compound, symmetry, case, expt., functional, volume [A^3/atom]
cubic diamond (carbon), -, +1% (111) biaxial strain, unstrained C (Fd-3m): volume 5.67 Å³/atom (diffraction), non-SCC DFTB (tight binding), 5.8
yttrium monotelluride, #187, -, YTe (Fm-3m): volume 28.57 Å³/atom (diffraction), PBEsol, 28.3
rutile WO2, P42/mnm, -, WO2 (P21/c): volume 11.09 Å³/atom (diffraction), r2SCAN, 11.1
Li, Im-3m, -, "volume 21.63 Å³/atom (293 K, diffraction)", PBEsol+SOC, 20.5
CsRbZrCl6, #216, -, -, SevenNet-0 (machine-learned potential), 33.2
LiBGeO4, #82, -2.4% (001) biaxial strain, unstrained LiBGeO4 (I-4): volume 9.99 Å³/atom (diffraction), r²SCAN+D3(BJ), 9.6
ScYO3, #156, -, -, SevenNet-l3i5 (machine-learned potential), 12.7
WAl5, #182, -, -, PET-MAD-S 1.6 (machine-learned potential), 15.1